With r²SCAN, we obtain for As2 Co2 Th1 (No. 129) a calculated bandgap of 0.00 eV.

Experiment gives MgSe (F-43m) a band gap of 4.05 eV (zinc blende, 300 K). Calculations on B3 MgSe with PW91 yield a calculated bandgap of 2.65 eV.

Calculations on a sheet of WSeTe with r²SCAN yield a calculated bandgap of 1.42 eV.

Calculations on ordered InSe0.5S0.5 (No. 160) with PBE0@PBE yield a calculated bandgap of 1.53 eV.

With GGA-PBEsol, we obtain for the (11-20) surface of LiAlS2 (R3m) (5.6 Å film) a calculated bandgap of 1.99 eV.

Calculations on the (110) surface plane of zinc-blende InBi (d_slab = 9.7 Å) with WC yield a calculated bandgap of 0.25 eV.

With HSE06@PBE, we obtain for the (001) surface plane of Ge1 Si2 (No. 12) (film thickness: 19.2 Å, termination: H) a calculated bandgap of 1.38 eV.

In experiments on bulk ZnS (2H, P63mc), the band gap is 3.91 eV (2 K, gap at Gamma). With HSE06@PBE, we obtain for the (10-10) surface plane of hexagonal ZnS (d_slab = 6.6 Å) a calculated bandgap of 3.56 eV.

Calculations on the (110) surface plane of beta-Y2Si2O7 (d_slab = 16.3 Å) with LDA yield a calculated bandgap of 4.08 eV.

With r²SCAN+SOC, we obtain for VWN2 (Imm2) a calculated bandgap of 0.00 eV.

Experimentally, bulk ZrNCl (R-3m) has a band gap of 3.0 eV. Calculations on a two-dimensional structure of beta-ZrNCl (1 monolayer) with r²SCAN+D3(BJ) yield a calculated bandgap of 2.21 eV.

With HSE06@PBE, we obtain for the (100) surface plane of ordered Ge0.5Si0.5O2 (No. 31) (d_slab = 8.4 Å) a calculated bandgap of 2.91 eV.

Calculations on a two-dimensional structure of ordered InBr0.5I0.5 (No. 38) (3-layer slab) with rev-vdW-DF2 yield a calculated bandgap of 1.26 eV.

Calculations on the (11-20) surface of Hg2SSe (P3m1) (4.3 Å film) with HSEsol yield a calculated bandgap of 2.24 eV.

Calculations on the (010) surface plane of Cu5 Ni1 (No. 65) (d_slab = 10.6 Å) with optB88-vdW yield a calculated bandgap of 0.00 eV.

In experiments on Ga3 Se1 Te2 (alloy, C2/m), the band gap is 1.78 eV (nanostructure, room-temperature photoluminescence). Calculations on a two-dimensional structure of Ga3 Se1 Te2 (No. 8) (2-layer slab) with PBE+D3(BJ) yield a calculated bandgap of 1.30 eV.

Calculations on Li12Cl9I2Br (C2/m) with LAK yield a calculated bandgap of 4.77 eV.

With GGA-PBE, we obtain for a sheet of WMoTe4 (C2/m) (1 layer) a calculated bandgap of 1.17 eV.

Experimentally, P3N5 (amorphous) has an optical gap of 5.1 eV (film, approximate value). With LAK, we obtain for γ-P3N5 a calculated bandgap of 3.55 eV.

With GGA-PBEsol, we obtain for a sheet of Sn3PtS2Se6 a calculated bandgap of 0.91 eV.

Measurements on BN (R3m) find an optical gap of 5.95 eV (3-layer polytype, 8 K, micro-photoluminescence). Calculations on r-BN with rev-vdW-DF2 yield a calculated bandgap of 4.05 eV.

With GGA-PBE, we obtain for the (001) surface plane of ordered PdGe0.5Si0.5 (No. 4) (d_slab = 16.1 Å) a calculated bandgap of 0.00 eV.

With BLYP, we obtain for ordered NaMgSb0.5P0.5 (No. 8) a calculated bandgap of 0.54 eV.

Experimentally, InN (phase not stated) has a band gap of 0.7 eV (298 K, low doping, approximate). With r²SCAN, we obtain for the (001) surface plane of rock-salt InN (d_slab = 18.6 Å) (remark: doubtful: the gap is so narrow that the bands may be crossed or inverted) a calculated bandgap of 0.05 eV.

Calculations on the (11-20) surface plane of ordered Cd0.5Hg0.5Se0.5Te0.5 (No. 160) (d_slab = 6.7 Å) with HSE06+D3(BJ) yield a calculated bandgap of 1.69 eV.

Experimentally, SiO2 (α-quartz, P3121) has a band gap of 8.9 eV. With PBE0@PBE, we obtain for keatite (SiO2) a calculated bandgap of 8.32 eV.

As measured, bulk Cd1 Mo1 O6 Te1 (tetragonal, P-421m) has a band gap of 3.59 eV. With rev-vdW-DF2, we obtain for a two-dimensional structure of Cd1 Mo1 O6 Te1 (No. 113) (1 monolayer) a calculated bandgap of 3.21 eV.

With LDA, we obtain for ordered Mg0.4Cd0.2Hg0.4S0.4Te0.6 (No. 8) a calculated bandgap of 0.33 eV.

With HSE06@PBE, we obtain for the (110) surface of Cs2HgO2 (I4/mmm) (9.6 Å film) a calculated bandgap of 3.56 eV.

Experiment gives bulk Au (Fm-3m) a band gap of 0 eV (a metal, no gap). With GGA-PBEsol, we obtain for the (0001) surface plane of 4H-Au (d_slab = 4.8 Å) a calculated bandgap of 0.00 eV.

With HSE06, we obtain for the (110) surface plane of Ca1 H2 (No. 225) (d_slab = 22.8 Å) a calculated bandgap of 1.29 eV.

With r²SCAN, we obtain for WMo2VO8 (Cm) a calculated bandgap of 0.00 eV.